DFT results

rVV10 gives Hf2NbTe6 (P-31m) a cell volume per atom of 29.9 Å^3/atom.
HISS predicts that B2 RhGa (Pm-3m) has a cell volume per atom of 13.3 Å^3/atom. Experimentally, it has a volume of 13.55 Å³/atom (diffraction).
r²SCAN predicts that FrCsIn2S4 (C2) has a cell volume per atom of 35.9 Å^3/atom.
MACE-MPA-0 (machine-learned potential) gives Zn3Ru (P6_3/mmc) a cell volume per atom of 13.8 Å^3/atom. In experiments on Zn3Ru (I4/mmm), the volume is 13.80 Å³/atom (293 K, diffraction).
PBEsol predicts that NaAgF2 (P21/m) (+2% uniaxial strain along [100]) has a cell volume per atom of 13.3 Å^3/atom.
PBEsol predicts that AlNbO4 (P2/c) (+1% (100) biaxial strain) has a cell volume per atom of 10.1 Å^3/atom.
LDA gives Pt3Ag2Cu (P-3m1) a cell volume per atom of 14.5 Å^3/atom.
r²SCAN+rVV10 predicts that Mo3S2Se4 (P-3m1) has a cell volume per atom of 19.7 Å^3/atom.